Simulation summary

DFT-LDA run on rutile GeO2 (0 0 1), 5.8 Å film finished: electron affinity (EA) = 5.85 eV
r2SCAN meta-GGA run on alpha-SnSe in Pnma, sheet, 3 layers finished: electron affinity (EA) = 3.58 eV [expt.: SnSe (orthorhombic (GeS-type, Pnma)): electron affinity 4.03 eV ((100) face, photoemission plus optical absorption)]
PBE+rVV10L run on WSSe in R3m, sheet, 3 layers (remark: doubtful) finished: electron affinity (EA) = 3.33 eV
DFT (PBE) run on Na4OBr2 (0 0 1) in I4/mmm, 7.3 Å film finished: electron affinity (EA) = 2.04 eV
DFT (PBE) run on InGaZnO4 in R3m, (11-20) surface, 8.2 Å film finished: electron affinity (EA) = 4.33 eV
r2SCAN meta-GGA run on CdMgS2 (11-20) in R3m, 8.1 Å film finished: electron affinity (EA) = 3.64 eV
DFT (PBEsol) run on Ga3PSb2 (1 0 0) in Imm2, 8.3 Å film finished: electron affinity (EA) = 4.05 eV
DFT (PBE) run on beta-Si3N4 (0001) in P6_3/m, 5.9 Å film finished: electron affinity (EA) = 3.88 eV [expt.: Si3N4 (amorphous): electron affinity 2.1 eV]